CsHg2Br5 (P21/m): theory against experiment

Volume: calculated: DFT-PBE 40.32 Å³/atom; r2SCAN+rVV10 33.71 Å³/atom; DFT-r2SCAN 36.68 Å³/atom | experiment: 35.19 Å³/atom (diffraction)